At the DFT-HSE06 level, indium antimonate (space group I$\bar{4}$, No. 82) shows a calculated smallest direct gap of 4.137 eV.

At the DFT-r2SCAN level, beta-cristobalite silicon dioxide (space group I$\bar{4}$2d, No. 122) (+4.5% [110]/[001] shear strain) shows a calculated smallest direct gap of 6.461 eV. Experimentally, unstrained SiO2 (P42/mnm) has an optical gap of 8.75 eV (single crystal, 290 K, optical absorption threshold).

At the DFT-PBEsol level, KLiCdO2 (space group P3m1) shows a calculated smallest direct gap of 1.243 eV.

At the r²SCAN0 level, BaCa$_3$S$_4$ (space group P4/mmm, No. 123) (2 GPa) shows a calculated smallest direct gap of 4.018 eV.